Simulation summary

BiP3Se2Te4 (space group Imm2, orthorhombic) by DFT-PBEsol → mean atomic volume 24 Å³/atom
Ga2S2Te (space group I4/mmm) by PBE+D3(BJ) (remark: without LO-TO splitting) → ω_max(Γ) 280 1/cm
BaMg2Bi2 (space group P-3m1) by PET-OMAD-S+D3(BJ) (machine-learned potential) → mean atomic volume 32 Å³/atom [experimental value: volume = 33.63 Å³/atom (diffraction)]
Fe2SSe, nanosheet, +3% uniaxial strain along a shortest lattice vector by PET-OMat-S+D3(BJ) (machine-learned potential) → strain energy per atom 3.815 meV/atom, in-plane uniaxial stress (+ tensile, − compressive) 1.370 N/m